SrPdAuSi₂ (strontium palladium gold silicide) [I4̄m2] by MACE-MPA-0 (machine-learned potential) → volume 19.5 Å³ per atom
silver aluminium sulfide [R3̄m] by WC → volume 19.5 Å³ per atom [expt.: AgAlS2 (P3m1): volume = 18.14 Å³/atom (diffraction)]
ScZn2NiB [P4/mmm] by r²SCAN → volume 13.4 Å³ per atom
B5P2As2Sb [Imm2] by GGA-PBEsol → volume 13.5 Å³ per atom
BiKSSe [R3m] by PET-MAD-S 1.6 (machine-learned potential) → volume 29.0 Å³ per atom
CsPbO6I [P312], at 5 GPa by GGA-PBEsol → volume 17.3 Å³ per atom
copper(I) cyanide [R3m] by r2SCAN+D3(BJ)-ATM (remark: doubtful: it relaxed to a cell whose proportions differ from the given one's by over 8%) → volume 15.3 Å³ per atom
trigonal barium disilicide [P3̄m1], (0001) in-plane biaxial strain of +0.75% by HSEsol → volume 24.9 Å³ per atom [expt.: unstrained BaSi2 (P-3m1): volume = 25.20 Å³/atom (diffraction)]
Rb₂AuCl (rubidium gold chloride) [R3m] by GGA-PBEsol → volume 37.5 Å³ per atom
Hg₂TeSe [Pmn2₁] by r2SCAN+D3(BJ) → volume 30.5 Å³ per atom
alpha-PbO2-type magnesium hydride, relaxed from Pca21 by r²SCAN → volume 9.8 Å³ per atom [expt.: MgH2 (P42/mnm): volume = 10.27 Å³/atom (diffraction)]
calcium fluoride [P4₂/mnm] by GGA-PBEsol → volume 15.7 Å³ per atom [expt.: CaF2 (Fm-3m): volume = 13.59 Å³/atom (diffraction)]
TaMo4VC3 [P3m1] by PET-OMat-S (machine-learned potential) → volume 12.5 Å³ per atom
palmierite-type strontium orthovanadate, (101̄0) in-plane biaxial strain of -1.5% by GGA-PBEsol → volume 13.6 Å³ per atom [expt.: unstrained Sr3V2O8 (R-3m): volume = 14.10 Å³/atom (diffraction)]
WV3S6Te2 [P3m1] by rVV10 → volume 20.0 Å³ per atom
BaPtAlIn [Cm] by HSE → volume 26.9 Å³ per atom
CaTiO3 [R-3] by MS-B86bl → volume 12.5 Å³ per atom [expt.: CaTiO3 (Pnma): volume = 11.18 Å³/atom (298 K, diffraction)]
Li6AsBi [P-6m2] by r²SCAN → volume 18.4 Å³ per atom
spinel magnesium orthogermanate, 3 GPa by optB88-vdW → volume 10.2 Å³ per atom [expt.: Mg2GeO4 (Fd-3m) at ambient pressure: volume = 10.01 Å³/atom (diffraction)]
PbTi2O5 [Pmmn], at 4.5 GPa by r²SCAN → volume 11.8 Å³ per atom
Al₃TaO₇ (aluminum tantalum oxide) [C222₁] by r2SCAN+rVV10 → volume 9.9 Å³ per atom
TaVMoRh [F-43m] by SCAN → volume 15.0 Å³ per atom
L12 PtFe₃ by GGA-PBEsol → volume 12.4 Å³ per atom [expt.: volume = 14.49 Å³/atom (diffraction)]
Sc3RuGaAl2Ge2 [Amm2] by DFT-LDA → volume 16.6 Å³ per atom
Al₃Ga₂P₃As₂ [Imm2] by r²SCAN → volume 21.3 Å³ per atom
AlB₂N₃ [P3m1], +0.5% [112̄0] uniaxial strain by optPBE-vdW → volume 7.6 Å³ per atom
Zr2TiMo3N6 [P312] by r²SCAN → volume 10.7 Å³ per atom
IST [Immm], 2 GPa by HISS+SOC → volume 27.8 Å³ per atom
VCo3Se4 [P-43m] by HSE → volume 18.4 Å³ per atom
NiAl₄Si (nickel aluminum silicide) [P4/mmm] by AM05 → volume 16.2 Å³ per atom
Ga3N2As [Imm2] by GGA-PBEsol → volume 14.4 Å³ per atom
MgZrO3 [R3c] by PET-OMAD-S (machine-learned potential) → volume 11.4 Å³ per atom